Comparing methods with experiment: volume

### Sr2Al6O11 (Pnnm)
| source | value | notes |
|---|---|---|
| r²SCAN+rVV10 | 11.74 Å³/atom | calculated |
| r²SCAN | 11.84 Å³/atom | calculated |
| PBE0 | 11.84 Å³/atom | calculated |
| r²SCAN0 | 11.65 Å³/atom | calculated |
| expt. | 11.84 Å³/atom | diffraction |

### CsGdCdSe3 (Cmcm)
| source | value | notes |
|---|---|---|
| PBE0 | 32.87 Å³/atom | calculated |
| DFT-LDA | 29.39 Å³/atom | calculated |
| HSE06+D3 | 30.1 Å³/atom | calculated |
| r²SCAN | 32.54 Å³/atom | calculated |
| revPBE+D3 | 31.09 Å³/atom | calculated |
| expt. | 31.48 Å³/atom | 153 K, diffraction |

### AgCoPO4 (P-1)
| source | value | notes |
|---|---|---|
| r²SCAN+U | 11.71 Å³/atom | calculated |
| r²SCAN+U+rVV10 | 11.46 Å³/atom | calculated |
| expt. | 11.54 Å³/atom | diffraction |

### A15 Cr3Os
| source | value | notes |
|---|---|---|
| GGA-PBE | 12.49 Å³/atom | calculated |
| GGA-PBEsol | 12.11 Å³/atom | calculated |
| SCAN | 11.97 Å³/atom | calculated |
| GAM | 12.26 Å³/atom | calculated |
| r²SCAN | 12.19 Å³/atom | calculated |
| expt. | 12.79 Å³/atom | diffraction |

### C22H18 (P-1)
| source | value | notes |
|---|---|---|
| r²SCAN+rVV10 | 8.86 Å³/atom | calculated |
| expt. | 9.33 Å³/atom | 150 K, diffraction |

### C5H4ClN3O2 (Pnma)
| source | value | notes |
|---|---|---|
| r²SCAN+rVV10 | 10.32 Å³/atom | calculated |
| expt. | 11.15 Å³/atom | 296 K, diffraction |

### rock-salt ErBi
| source | value | notes |
|---|---|---|
| revTPSS | 29.91 Å³/atom | calculated |
| r²SCAN+rVV10 | 30.05 Å³/atom | calculated |
| expt. | 29.59 Å³/atom | diffraction |

### NaAg(CN)2 (C2/c)
| source | value | notes |
|---|---|---|
| HSE | 18.61 Å³/atom | calculated |
| r²SCAN | 17.14 Å³/atom | calculated |
| expt. | 17.61 Å³/atom | diffraction |